First-principles data

- L10 AuAg (P4/mmm, no. 123): PET-OMat-S (machine-learned potential) average volume per atom 17.8 Å³ per atom
- Na2ZnGeO4 (C2/m, no. 12): MACE-MPA-0+D3(BJ) (machine-learned potential) average volume per atom 10.6 Å³ per atom [experiment: Na2ZnGeO4 (Pc): volume 13.26 Å³/atom (diffraction)]
- Sn2SiGeO8 (Immm, no. 71): DFT-r2SCAN average volume per atom 10.3 Å³ per atom
- CsCNS (Pnma, no. 62): DFT-PBE average volume per atom 28.7 Å³ per atom [experiment: volume 26.31 Å³/atom (diffraction)]
- MgZn3O4 (P3m1, no. 156): DFT-PBEsol average volume per atom 11.8 Å³ per atom
- LaPt2Si2 (P4/nmm, no. 129): DFT-PBE average volume per atom 18.6 Å³ per atom
- MgZn2Se3 (P3m1, no. 156): SevenNet-l3i5 (machine-learned potential) average volume per atom 24.8 Å³ per atom
- HfCoNiSi2 (C2/m, no. 12): MACE-MPA-0 (machine-learned potential) average volume per atom 13.6 Å³ per atom
- BiInSb2Te6 (Cm, no. 8): PBE+D3(BJ) average volume per atom 31.7 Å³ per atom
- Mg3Zn2CdS3Se3 (P31m, no. 157): SevenNet-0 (machine-learned potential) average volume per atom 24.3 Å³ per atom
- Zn10S6TeSe3 (P1): DFT-PBEsol average volume per atom 20.9 Å³ per atom
- digold trioxide (Fdd2, no. 43): SevenNet-l3i5 (machine-learned potential) average volume per atom 14.1 Å³ per atom [experiment: volume 12.95 Å³/atom (diffraction)]
- gallium(III) antimonide-I: PBEsol+D3(BJ) average volume per atom 27.6 Å³ per atom
- MgGe2O5 (P-1, no. 2): rigid-ion Morse (force field) average volume per atom 10.5 Å³ per atom
- B33 ZrNi: MACE-MPA-0 (machine-learned potential) average volume per atom 16.8 Å³ per atom [experiment: volume 16.65 Å³/atom (diffraction)]
- nickeline (nickel monoarsenide) (P63/mmc, no. 194): DFT-PBE average volume per atom 14.5 Å³ per atom [experiment: volume 14.07 Å³/atom (diffraction)]
- TiSe (Pnma): PET-OMAD-S (machine-learned potential) average volume per atom 16.8 Å³ per atom [experiment: volume 17.56 Å³/atom (diffraction)]
- K2PtC2 (P-3m1): PET-OMat-S (machine-learned potential) average volume per atom 24.6 Å³ per atom
- CsNiCl3-type caesium cadmium bromide: DFT-PBE average volume per atom 36.6 Å³ per atom [experiment: CsCdBr3 (P63mc): volume 34.87 Å³/atom (293 K, diffraction)]
- Sn3Si (P-4m2, no. 115): GFN1-xTB (tight binding) average volume per atom 30.6 Å³ per atom
- HfZr2Se6 (R-3, no. 148): r²SCAN+D3(BJ) average volume per atom 25.4 Å³ per atom
- InGaSb2 (P3m1): DFT-r2SCAN average volume per atom 32.0 Å³ per atom
- CaCdGeP2 (P63mc, no. 186): MACE-MPA-0+D3(BJ) (machine-learned potential) average volume per atom 22.7 Å³ per atom
- BiSb3Se2Te4 (Cm, no. 8): PBE+D3(BJ) average volume per atom 30.2 Å³ per atom